Computed values

[RPBE] ditungsten trinitride (Cm): adsorption energy of atomic hydrogen at the GGA-RPBE level = -1.03 eV
[DFT-r2SCAN] K3YSb2O6 (P-3m1): formation energy per atom = -2.18 eV atom⁻¹
[r2SCAN+rVV10] Bi3Sb2Te2 (C2/m): G-modulus = 13 GPa, modulus of elasticity = 34 GPa
[DFT-r2SCAN] Ti4MnSb2 (I4/mcm): atomic volume = 19.1 Å³/atom
[the RPA on formation and cohesion (on r2SCAN's orbitals)] KNaSO4 (P3m1): ΔEf^RPA = -2.01 eV atom⁻¹
[DFT-r2SCAN] ZrCuSn (Pnma): net magnetic moment μ = 0.00 μB/atom
[r2SCAN+DMFT at 600 K with a fixed double counting, paramagnetic] Ba2NdCu3O6 (P4/mmm) (remark: 4f levels left out; 4f moments left out): DMFT bandgap Eg in the PM phase = 0.0 eV, DMFT instantaneous local magnetic moment = 0.773 μB
[DFT-r2SCAN] MnAl2Si(10-10) surface (P6_3/mmc): E_surf = 1.46 J m-2
[spin-polarised G0W0@HSE06 (with r2SCAN+U's spin-orbit coupling added)] VSi2O6 (C2/c): conduction-band-edge exchange splitting ΔEex (G₀W₀/HSE06 + SOC) = 0.60 eV, HSE06+G0W0 band gap with spin-orbit coupling = 3.52 eV, separation between the CBM and the lowest empty d state in spin-orbit-corrected one-shot GW starting from HSE06 = 0.00 eV
[AFQMC on cohesion (against r2SCAN)] thortveitite-type dicalcium diarsenate (C2/m): auxiliary-field quantum Monte Carlo correction to the cohesive energy = -0.02 eV atom⁻¹
[DFT-r2SCAN] ThPd3 (Pm-3m): D_calc = 12.36 g cm⁻³, ΔE vs. competing phases = 42 meV/atom, cohesive energy = 5.46 eV atom⁻¹, DOS at EF = 0.38 per eV per atom
[DFT-r2SCAN] PbTh2N2 (I4/mmm): compression modulus = 57 GPa
[DFT-r2SCAN] Sc3IrO (Cmcm): compression modulus = 132 GPa
[DFT-r2SCAN] Cu2GeO3 (Cc): D_calc = 5.52 g cm⁻³, ΔE vs. competing phases = 182 meV/atom, cohesive energy = 4.35 eV atom⁻¹
[DFT-r2SCAN] lithium monophosphide (P2_1/c): atomic volume = 15.7 Å³/atom; vs expt.: volume = 15.58 Å³/atom (diffraction)
[DFT-r2SCAN] ThIrBi (F-43m): net magnetic moment μ = 0.00 μB/atom